| compound | space group | theory | energy of formation [eV/atom] | lab value |
|---|---|---|---|---|
| Mo10K3O30 | C2/m, monoclinic | revTPSS | -1.95 | - |
| CdSmCsSe3 | Cmcm, orthorhombic | BEEF-vdW | -1.39 | - |
| zinc-blende GaN | - | revPBE | -0.31 | GaN (P63mc): formation enthalpy = -100 kJ/mol |
| VPbO3Cl | Pnma, orthorhombic | r2SCAN meta-GGA | -2.09 | - |
| AlB2-type YB2 | P6/mmm, hexagonal | HSEsol | -0.65 | - |
| calciotantite (Ta4CaO11) | - | PBE0 | -3.08 | - |
| Sb2O3 | Fd-3m | vdW-DF2 | -1.47 | formation enthalpy = -686.2 kJ/mol (cubic, 298 K) |
| aragonite-type SrCO3 | - | PBE+D3 | -2.36 | formation enthalpy = -1218.7 kJ/mol (strontianite, 298 K) |
| W3Eu2O12 | C2/c, monoclinic | r²SCAN+D3 | -2.66 | - |
| orthorhombic ZnGeN2 | Pna2_1, orthorhombic | LAK | -0.32 | - |
| pyrite-type RuS2 | Pa-3, cubic | BEEF-vdW, with its ensemble's spread | -0.51 | formation enthalpy = -0.7113 eV/atom (298 K) |
| rock-salt RbH | Fm-3m | BEEF-vdW, with its ensemble's spread | -0.21 | formation enthalpy = -54.3 kJ/mol (B1, 298.15 K) |